Simulation summary

Formula & Space group & System & Functional & Result & expt. \\
\hline
CoNiSi2 & P4/mmm & on the lattice of CoPtSi2 & r2SCAN meta-GGA & mean density of states in a window of roughly ±0.2 eV centred on E_F 0.357 states/eV per atom; mean Fermi speed 4.886 10⁵ m/s; near-E_F spin polarization -16.48 %; highest spin moment of any atom 0.970 Bohr magnetons & - \\
Ba2ZrSnO6 & P4/mmm & - & HSE06@PBE & calculated lowest direct bandgap 3.879 eV & BaZr0.5Sn0.5O3 (alloy, Pm-3m): band gap 4.2 eV (UV-vis diffuse reflectance at room temperature) \\
lonsdaleite (C) & P63/mmc & - & HSE06@PBE & calculated electronic band gap 4.42 eV & C (diamond, Fd-3m): band gap 5.47 eV (300 K) \\
ordered Hf0.5Ti0.5Si2 & Amm2 & under uniaxial strain of +1.5% in the [100] direction, other dimensions fixed & DFT (PBEsol) & mean nearest-neighbor separation 2.543 angstrom; smallest first-neighbour distance of silicon 2.421 angstrom; longest Si bond length in the first coordination shell 2.778 angstrom & - \\
Co5Pd & R32 & uniaxially strained by -3% along [1-100] & BLYP & magnetic moment per atom 1.43 μ_B/atom & - \\
BP & Fm-3m & - & WC & mean atomic volume 10.0 Å^3/atom & BP (F-43m): volume 11.77 Å³/atom (diffraction) \\
ZrHfCN & Cm & under biaxial strain of +3% in the (010) plane, other dimensions fixed & DFT (PBE) & mean density of states in a window of roughly ±0.2 eV centred on E_F 0.263 states/eV per atom; E(ε) − E(0) 38.61 meV per atom; mean in-plane stress (negative in compression) 15.74 GPa & - \\
HfWS4 & P-4m2 & - & r2SCAN meta-GGA & mean density of states in a window of roughly ±0.2 eV centred on E_F 0.727 states/eV per atom & - \\